{"formula": "monoclinic OsPS", "sg": "P21/c", "xc": "r2SCAN+rVV10", "shear modulus G [GPa]": 147, "elastic modulus (E) [GPa]": 358}
{"formula": "orthorhombic Dy2Au3Ga5", "sg": "Cmc21", "xc": "DFT-r2SCAN", "crystal density [g/cm^3]": 11.11, "ΔE vs. competing phases [meV atom⁻¹]": -10, "DOS at E_F [per eV per atom]": 0.29}
{"formula": "hexagonal ThHg2", "sg": "P63/mmc", "xc": "DFT-r2SCAN", "bulk modulus K [GPa]": 88}
{"formula": "LaMn6Sn6", "sg": "P6/mmm", "xc": "DFT-r2SCAN", "average volume per atom [Å^3/atom]": 20.6}
{"formula": "tetradymite (Bi14Te13S8)", "sg": "R-3", "case": "Os dopant on a Bi site", "xc": "the study of a defect in HSE06 (with r2SCAN+rVV10's lattice and size correction)", "depth of the defect donor level from the conduction band edge (HSE06 hybrid functional) [eV]": 0.50, "HSE06 defect acceptor level above the VBM [eV]": 0.78, "deepest defect level from the nearest band edge (HSE06) [eV]": 0.33}
{"formula": "tetragonal DyScTe(001)", "sg": "P4/nmm", "xc": "DFT-r2SCAN", "work function Φ [eV]": 2.33}
{"formula": "orthorhombic Cu8GeS6", "xc": "DFT-r2SCAN", "ε_∞ (r2SCAN)": 9.91}
{"formula": "orthorhombic NaCdBi", "sg": "Pnma", "xc": "DFT-PBEsol", "average volume per atom [Å^3/atom]": 28.1}
{"formula": "ZrNi2Si2", "sg": "I4/mmm", "case": "interstitial Cl", "xc": "DFT-r2SCAN", "remark": "sensitive to the k-mesh", "Cl binding energy (one added atom) [eV]": -5.00}
{"formula": "orthorhombic Ca3Au", "sg": "Pnma", "xc": "DFT-r2SCAN", "shear modulus G [GPa]": 11, "elastic modulus (E) [GPa]": 28}
{"formula": "orthorhombic ScTi4N5(105)", "sg": "Immm", "xc": "DFT-r2SCAN", "work function Φ [eV]": 2.51}
{"formula": "tetragonal ErZn12", "sg": "I4/mmm", "xc": "DFT-r2SCAN", "crystal density [g/cm^3]": 8.12, "ΔE vs. competing phases [meV atom⁻¹]": -6, "DOS at E_F [per eV per atom]": 0.18}
{"formula": "orthorhombic Ba2YInTe5", "sg": "Cmc21", "xc": "DFT-r2SCAN", "shear modulus G [GPa]": 17, "elastic modulus (E) [GPa]": 42}
{"formula": "TiNbB2", "sg": "Amm2", "xc": "DFT-r2SCAN", "average volume per atom [Å^3/atom]": 11.0}
{"formula": "monoclinic Hf6C5", "sg": "C2/m", "case": "Zn interstitial defect", "xc": "DFT-r2SCAN", "Zn binding energy (one added atom) [eV]": -2.53, "insertion voltage for a single Zn atom [V]": -1.26, "V(host + one Zn atom) − V(host) [Å^3]": 12.2, "change in total magnetic moment of the cell on adding one Zn atom [μB]": 0.00}
{"formula": "In3Se2S2", "sg": "C2/m", "case": "(40-1) surface", "xc": "DFT-r2SCAN", "surface energy σ [J/m²]": 0.20}
{"formula": "chalcopyrite silver aluminium diselenide", "xc": "DFT-r2SCAN", "average volume per atom [Å^3/atom]": 24.6, "experiment": "volume 23.83 Å³/atom (diffraction)"}
{"formula": "Y3Tl", "sg": "Pm-3m", "case": "(100) surface", "xc": "DFT-r2SCAN", "molecular NH3 adsorption energy (DFT, r2SCAN) [eV]": -0.97}
{"formula": "monoclinic TaV5C6", "sg": "C2/m", "xc": "DFT-PBEsol", "average volume per atom [Å^3/atom]": 9.2}
{"formula": "tetragonal Hf2Ge(112)", "sg": "I4/mcm", "xc": "RPBE", "remark": "on (112), next to Hf", "dissociation barrier of adsorbed H2O (RPBE) [eV]": 0.27, "E_TS for H2O dissociation in RPBE [eV]": -0.409, "RPBE energy of H2O fragments coadsorbed on neighboring sites [eV]": -2.70}
{"formula": "Sc6Cu2O", "sg": "P21/c", "case": "(10-3) surface", "xc": "DFT-r2SCAN", "surface energy σ [J/m²]": 1.65}
{"formula": "orthorhombic Ac3In11", "sg": "Immm", "xc": "r2SCAN+rVV10", "shear modulus G [GPa]": 25, "elastic modulus (E) [GPa]": 65}
{"formula": "triclinic Sr7GaTi6Ir2O24", "sg": "P1", "xc": "DFT-r2SCAN", "shear modulus G [GPa]": 89, "elastic modulus (E) [GPa]": 227}
{"formula": "D88 pentatitanium trisilicide", "xc": "DFT-r2SCAN", "shear modulus G [GPa]": 103, "elastic modulus (E) [GPa]": 250, "experiment": "shear modulus 96 GPa (single crystal, Hill average of elastic constants measured by resonance), Young's modulus 225 GPa (Mn5Si3 type)"}